1. ordered W0.5Mo0.5O2 (P-6m2, no. 187), -1% biaxial strain in the (0001) plane: PBEsol calculated Eg (direct) 1.349 eV
2. PbSb2O6 (P-31m), at 3 GPa: revPBE calculated Eg (direct) 2.448 eV
3. SiBr3 (C2/m, no. 12): LDA calculated Eg (direct) 3.821 eV
4. FeSi-type RuSi (P2_13, no. 198): HSE06@PBE calculated Eg (direct) 0.710 eV [experiment: band gap = 0.26 eV (electrical transport)]
5. SnSi2O6 (C2, no. 5): GLLB-SC calculated Eg (direct) 6.596 eV
6. AgSbSe2 (P3m1, no. 156), at 6 GPa: WC calculated Eg (direct) 0.435 eV
7. Ge2As2Te5 (P-3m1, no. 164), +0.8% biaxial strain in the (0001) plane: HSE06@PBE calculated Eg (direct) 0.572 eV
8. AlGa2P3 (I-4m2, no. 119): PBE0@PBE calculated Eg (direct) 3.128 eV
9. CdSnO2 (P4mm, no. 99): PBE calculated Eg (direct) 1.085 eV
10. Al3BN4 (P-43m): HSE06@PBE calculated Eg (direct) 4.654 eV
11. MgSiO3 (R3c), +1.2% biaxial strain in the (0001) plane: PBE0@PBE calculated Eg (direct) 7.481 eV [experiment: unstrained MgSiO3 (enstatite, Pbca): band gap = 8.8 eV (300 K, normal-incidence specular reflectance)]
12. HgSO4 (Pmn21): PBE (remark: doubtful) calculated Eg (direct) 1.603 eV
13. MoSSe (P63mc): MS2 calculated Eg (direct) 1.581 eV
14. Te2GeO6 (P2_1/c, no. 14), +2% uniaxial strain along [001]: PBEsol calculated Eg (direct) 3.773 eV
15. Ti2Si3C5 (P3m1, no. 156): GW (G0W0@PBE) calculated Eg (direct) 1.595 eV
16. WMoO6 (Pc), +3.6% shear strain between [001] and [010]: PBEsol calculated Eg (direct) 1.652 eV
17. HfZrGe2O8 (P422, no. 89), +2.4% biaxial strain in the (001) plane: PBEsol calculated Eg (direct) 3.317 eV
18. CaF2 (Fm-3m): GW (G0W0@PBE) calculated Eg (direct) 10.63 eV [experiment: smallest direct gap = 12.1 eV (far-UV reflectance)]
19. CaSe (Fm-3m, no. 225), on the lattice of CaS: GW (G0W0@PBE) calculated Eg (direct) 4.459 eV [experiment: unstrained CaSe (Fm-3m): smallest direct gap = 4.9 eV]
20. ordered In0.5Al0.5N (I-42d, no. 122), +1.2% biaxial strain in the (001) plane: PBEsol calculated Eg (direct) 1.271 eV [experiment: In0.5Al0.5N (alloy, wurtzite, P63mc): optical gap = 2.56 eV (film, sputtered on sapphire, degenerate n-type 10^20-10^21 cm-3, Burstein-Moss shifted)]
21. ZnSe (P6_3mc, no. 186), on the lattice of ZnS: revPBE calculated Eg (direct) 2.168 eV [experiment: unstrained ZnSe (wurtzite, P63mc): band gap = 2.8 eV (0 K, direct)]
22. ordered Sc0.5Al0.5N (P4/mmm, no. 123), +1% biaxial strain in the (001) plane: LDA calculated Eg (direct) 0.641 eV
23. β-tridymite SiO2, -3% biaxial strain in the (11-20) plane: PBE0@PBE calculated Eg (direct) 7.789 eV [experiment: unstrained SiO2 (P42/mnm): optical gap = 8.75 eV (single crystal, 290 K, optical absorption threshold)]
24. Ge2BiSbTe5 (R3m, no. 160), at 3 GPa: HSE06 (remark: doubtful: the gap is so narrow that the bands may be crossed or inverted) calculated Eg (direct) 0.350 eV